Task: estimate the PBE+D3(BJ) result for Ta2WMoS8 (space group Pmm2) (-2% biaxial strain in the (010) plane).
Answer: volume per atom 17.4 A^3/atom

Q: What does DFT-PBEsol give for Fe₂Ni₂O (space group Cmmm)?
A: The volume per atom is 10.6 A^3/atom.

Q: What does DFT-PBEsol give for TaNb₃As₂Bi₂ (space group Pmm2) (uniaxial [001] strain of +4.5%)?
A: The volume per atom is 20.1 A^3/atom.

Q: What does GFN1-xTB (tight binding) give for Ge2Si3 (space group R3m) (+3% biaxial strain in the (0001) plane)?
A: The volume per atom is 23.8 A^3/atom.

Q: What does DFT-PBEsol give for YMg₂ Laves phase?
A: The volume per atom is 25.3 A^3/atom.
When it is measured, the volume is 25.65 Å³/atom (diffraction).

Task: estimate the DFT-PBE result for B1 yttrium bismuthide.
Answer: volume per atom 31.7 A^3/atom

Task: estimate the DFT-PBEsol result for TiTaSiGe (space group Pmm2).
Answer: volume per atom 15.5 A^3/atom

Q: What does rigid-ion Morse (force field) give for ordered Mg₀.₈₇₅Zn₀.₁₂₅O (space group P2/m)?
A: The volume per atom is 9.5 A^3/atom.

Task: estimate the RPBE+U result for SrCaTi₂O₆ (space group Cmmm) (under biaxial strain of +1% in the (001) plane).
Answer: volume per atom 12.4 A^3/atom

Q: What does SevenNet-l3i5 (machine-learned potential) give for ordered PbS₀.₇₅Se₀.₂₅ (space group Cmmm)?
A: The volume per atom is 27.8 A^3/atom.

Q: What does DFT-PBE give for LiCaAlF6 (space group P-31m)?
A: The volume per atom is 13.0 A^3/atom.
Measurements on LiCaAlF6 (P-31c) find a volume of 11.63 Å³/atom (diffraction).

Task: estimate the MS2 result for Hg₃SeTe₂ (space group P3m1).
Answer: volume per atom 32.7 A^3/atom

Task: estimate the DFT-PBE result for B2 ScCd (space group Pm3̄m) (at 1 GPa).
Answer: volume per atom 22.0 A^3/atom

Task: estimate the DFT-r2SCAN result for ordered NiGe₀.₂₅Si₀.₇₅ (space group R3) (under biaxial strain of -1% in the (112̄0) plane).
Answer: volume per atom 11.4 A^3/atom

Q: What does PET-OMat-S (machine-learned potential) give for Cu₂CdSn (space group P6̄m2)?
A: The volume per atom is 19.0 A^3/atom.

Task: estimate the MEAM (force field) result for rock-salt titanium nitride (uniaxial [111] strain of +1.5%).
Answer: volume per atom 9.6 A^3/atom
Experimentally, unstrained TiN (Fm-3m) has a volume of 9.51 Å³/atom (diffraction).